iron monoxide [P42/mmc, tetragonal] by DFT (PBE) (remark: not the ground state) -> net magnetic moment μ 1.05 μB/atom
AgAl5 [C2/m] by DFT (PBEsol) -> atomic volume 16.5 Å³/atom
(1 0 0) MgW surface [Cmmm, orthorhombic], 6.7 Å thick by DFT (PBE) -> E_vac − E_F 3.63 eV
N3NbTaTi [Pmm2, orthorhombic], neutral Ta monovacancy, 24-atom simulation cell by DFT-LDA -> density of states N(E) averaged over approximately E_F ± 0.4 eV 0.349 states/eV per atom
Co6FeMnNi6Pt2 [I-42m, tetragonal] by MACE-MPA-0 (machine-learned potential) -> enthalpy of formation -0.04 eV per atom
Ge3Sn4 [C2/m, monoclinic] by DFT (PBEsol) (remark: doubtful: it includes the strain energy of another functional's geometry) -> enthalpy of formation 0.14 eV per atom
CSi2 [Imma], (110) surface, 5.1 Å film by DFT (PBE) -> E_vac − E_F 4.13 eV
HfZrS2Se2 [Pm] by r2SCAN+D3(BJ) -> a-axis length 6.027 angstrom, lattice constant b 3.710 angstrom, lattice constant c 6.412 angstrom
(1 0 0) AlAs2In2Sb surface [Imm2, orthorhombic], 4.4 Å thick by DFT (PBE) -> ionization potential 5.11 eV
Co2Fe [P-6m2, hexagonal] by DFT (PBEsol) -> density of states N(E) averaged over approximately E_F ± 0.2 eV 1.506 states/eV per atom, electron spin polarization in an energy window around E_F 14.69 %, largest atomic spin magnetic moment 1.645 Bohr magnetons
dicesium hexachloroiridate [Fm-3m, cubic] by DFT (PBEsol) -> density of states N(E) averaged over approximately E_F ± 0.2 eV 0.744 states/eV per atom, electron spin polarization in an energy window around E_F -83.15 %, largest atomic spin magnetic moment 0.597 Bohr magnetons
Ag8Br2I5S [Cm, monoclinic], near configuration by DFT (PBE) (remark: doubtful: it includes the strain energy of another functional's geometry) -> E(pair) − E(isolated defects) -0.073 eV
(10-10) vanadium hemicarbide surface [P-3m1, trigonal], 9.9 Å thick by PET-OMat-S (machine-learned potential) -> surface energy σ 3.16 J m-2
HgZnSeTe [P3m1], (11-20) surface, 6.5 Å film by HSE06+D3(BJ) -> ionization potential 6.04 eV
PtTe2 [P-3m1], (10-10) surface, 7.0 Å film by DFT (PBEsol) -> E_vac − E_F 4.84 eV; vs lab value: PtTe2 (1T, P-3m1): work function = 4.65 eV (single crystal, (001) face, ultraviolet photoelectron spectroscopy)
BrClCuLi [P3m1, trigonal] by PET-MAD-S 1.6 (machine-learned potential) -> G_Hill 9.80 GPa, VRH Young's modulus 27.07 GPa, elastic modulus C11 54.01 GPa, elastic modulus C12 34.84 GPa, elastic modulus C13 26.20 GPa, elastic modulus C33 57.73 GPa
rock-salt PbTe [Fm-3m], (001) surface, 16.1 Å film by r2SCAN meta-GGA -> mean NN distance 3.141 angstrom, extent of the slab's atomic coordinates along the surface normal 13.03 angstrom, shortest interatomic distance 3.074 angstrom
(11-20) Ag2As2Ce surface [P-3m1, trigonal], 4.4 Å thick by DFT (PBE) -> EA 4.01 eV
C14 Be2Fe [P63/mmc] by DFT (PBEsol) -> atomic volume 8.3 Å³/atom; vs lab value: volume = 8.84 Å³/atom (diffraction)
Al3Ru2 [I4/mmm, tetragonal] by DFT (PBE) -> a-axis length 3.105 angstrom, lattice constant c 14.37 angstrom, mass density 6.787 g/cm^3, mean NN distance 2.562 angstrom, shortest interatomic distance 2.535 angstrom
Ga2In3P5 [I-4m2, tetragonal] by PBE+D3 -> electron effective mass 0.06 m₀
AlGa3N4 [P-43m, cubic] by DFT (PBE) -> maximum phonon frequency at Γ (simulation cell) 674.9 cm-1, mixing energy relative to AlN and GaN in the F-43m structure 1.999 meV atom⁻¹
NbCoPb [F-43m] by DFT-LDA -> theoretical bandgap 0.96 eV
antimonyl bromide [P4/nmm, tetragonal], atomically thin sheet, layer count 2 by r2SCAN+rVV10 -> theoretical smallest direct gap 2.569 eV